First-principles data

Within PET-OMat-S (machine-learned potential), Cs2LiSbI6 (P4/mmm) is found to have an atomic volume of 46.1 Å3/atom.
When AlNi (Pm-3m) is measured, the volume is 11.96 Å³/atom (diffraction). Within GGA-PBE, AlNi (R-3m, No. 166) is found to have an atomic volume of 12.6 Å3/atom.
Within PET-MAD-S 1.6 (machine-learned potential), ZrTa<sub>2</sub>C<sub>3</sub> (C2/c, No. 15) is found to have an atomic volume of 11.7 Å3/atom.
Within PET-MAD-S 1.6+D3(BJ) (machine-learned potential), WSSe (R3m, No. 160) (external pressure of 2 GPa) is found to have an atomic volume of 18.3 Å3/atom.
Within PET-OMAD-S (machine-learned potential), Ru<sub>2</sub>Ir<sub>2</sub>Cu<sub>3</sub>Al<sub>7</sub> (P4mm, No. 99) (+1.2% (100) biaxial strain) is found to have an atomic volume of 13.2 Å3/atom.
Al<sub>3</sub>Ga<sub>2</sub>P<sub>3</sub>Sb<sub>2</sub> (R3m, No. 160) was studied in GGA-PBE, where its atomic volume equals 24.3 Å3/atom.
Experimentally, RhIn (Pm-3m) has a volume of 16.32 Å³/atom (diffraction). CsCl-type RhIn was studied in SevenNet-l3i5 (machine-learned potential), where its atomic volume equals 17.1 Å3/atom.
RhPtCo<sub>3</sub>Al<sub>10</sub> (Pm, No. 6) (+0.75% (001) biaxial strain) was studied in GGA-PBEsol, where its atomic volume equals 15.7 Å3/atom.
Within PET-OMat-S+D3(BJ) (machine-learned potential), LiBi8InTe14 (P2/m) (-4.5% uniaxial strain along [010]) is found to have an atomic volume of 31.7 Å3/atom.
Within DFT-LDA, SnGe (P6<sub>3</sub>mc, No. 186) ([11-20] axis strained uniaxially by +1.6%) is found to have an atomic volume of 27.5 Å3/atom.
In the lab, MnCO3 (R-3c) shows a volume of 10.32 Å³/atom (diffraction). Within r²SCAN, rhodochrosite (manganese(II) carbonate) (remark: not the ground state) is found to have an atomic volume of 10.3 Å3/atom.
LiMg<sub>2</sub>Ag (Fm-3m, No. 225) ([111] axis strained uniaxially by -0.75%) was studied in PW91, where its atomic volume equals 18.5 Å3/atom.
Ru<sub>5</sub>Ni (P-6m2, No. 187) was studied in GGA-PBEsol, where its atomic volume equals 12.9 Å3/atom.
Experiment gives unstrained BiSe (Fm-3m) a volume of 26.87 Å³/atom (diffraction). nevskite (bismuth monoselenide) (P-3m1, No. 164) (-1.5% (0001) biaxial strain) was studied in PBE+D3(BJ), where its atomic volume equals 28.8 Å3/atom.
Experiment gives ZnO (P63mc) a volume of 11.90 Å³/atom (298 K, diffraction). zinc blende ZnO was studied in WC, where its atomic volume equals 11.8 Å3/atom.
Within GGA-PBE, CdZnSe<sub>2</sub> (P-4m2, No. 115) is found to have an atomic volume of 26.6 Å3/atom.